DFT results

TiRuO3 in R3c, at 5 GPa
functional: GLLB-SC
computed minimum direct band gap: 1.204 eV

Bi3O6Sc in P3m1
functional: DFT-PBE
computed minimum direct band gap: 1.646 eV

IIn2P in P-6m2, under an applied pressure of 2 GPa
functional: DFT-HSE06
computed minimum direct band gap: 0.639 eV

silica in P6222
functional: TPSS
computed minimum direct band gap: 6.414 eV
experiment: SiO2 (P42/mnm): optical gap 8.75 eV (single crystal, 290 K, optical absorption threshold)

CO6SiSr2 in R32, lattice fixed to that of Ca2SiCO6
functional: HSE06@PBE
computed minimum direct band gap: 5.777 eV

CuAu-ordered GaAs0.5P0.5
functional: GW (G0W0 from PBE)
computed minimum direct band gap: 1.359 eV
experiment: GaAs0.5P0.5 (alloy, F-43m): smallest direct gap 2.04 eV (polycrystal, 1e+17 carriers per cm³, 300 K, electroreflectance)

AlIn2Sb3 in P3m1
functional: DFT-HSE06
computed minimum direct band gap: 0.765 eV

InN3ScY in Imm2
functional: r²SCAN0
computed minimum direct band gap: 3.760 eV

WMoSe4 in C2/m, -3% uniaxial strain along [010]
functional: PBE+D3(BJ)
computed minimum direct band gap: 1.128 eV
experiment: unstrained WMoSe4 (alloy, P63/mmc): smallest direct gap 1.6 eV (80 K, reflectance)

anti-CdCl2-type cesium oxide in R-3m, under an applied pressure of 6 GPa
functional: DFT-PBE
computed minimum direct band gap: 2.561 eV
experiment: Cs2O (R-3m) at ambient pressure: smallest direct gap 2.2 eV (powder, 4.2 K, optical absorption)

ordered Si0.5Ge0.5 in P3m1, +1.5% uniaxial deformation along [0001], cell otherwise fixed
functional: PW91
computed minimum direct band gap: 0.367 eV

ordered Ba0.5Sr0.5TiO3 in P4/mmm
functional: DFT-r2SCAN
computed minimum direct band gap: 2.375 eV
experiment: Ba0.5Sr0.5TiO3 (alloy, Pm-3m): smallest direct gap 3.96 eV (film, optical transmittance)

NaAs in P212121, at 2 GPa
functional: PBE0@PBE
remark: doubtful: the cell may not be fully relaxed
computed minimum direct band gap: 1.836 eV

SnGe7Se8 in Cm
functional: PBE0@PBE
computed minimum direct band gap: 2.070 eV

Al3BN4 in P3m1
functional: HSE06@PBE
computed minimum direct band gap: 6.032 eV

cubic barium zirconate, +1% (110) biaxial strain
functional: AM05
computed minimum direct band gap: 3.228 eV
experiment: unstrained BaZrO3 (cubic perovskite, Pm-3m): smallest direct gap 5.3 eV (Gamma-Gamma)

In5GaSe6, sheet, -1.5% biaxial strain in its plane
functional: DFT-PBEsol
computed minimum direct band gap: 1.948 eV

N8Si3Zr3 in R3, -0.8% uniaxial strain parallel to [0001]
functional: DFT-PBE
computed minimum direct band gap: 2.448 eV

β-BiI in C2/m, +1% uniaxial strain along [100]
functional: DFT (LDA)
computed minimum direct band gap: 0.688 eV
experiment: BiI (C2/m): band gap 0.12 eV (at 316 K, by angle-resolved photoemission, on a single crystal)

calcium hydride fluoride in F-43m, lattice fixed to that of CdHF
functional: HSE06@PBE
computed minimum direct band gap: 6.643 eV

O12S3Sn2 in R-3, -3% (0001) biaxial strain
functional: HSE06@PBE
computed minimum direct band gap: 4.424 eV

WMoS4, sheet, -1.5% uniaxial strain in its plane, at right angles to a shortest lattice vector
functional: GFN1-xTB (tight binding)
computed minimum direct band gap: 1.837 eV

Al2LaO6Sc in R32
functional: DFT-HSE06
computed minimum direct band gap: 5.579 eV

cadmium chloride, 2D slab
functional: DFT-PBEsol
computed minimum direct band gap: 3.820 eV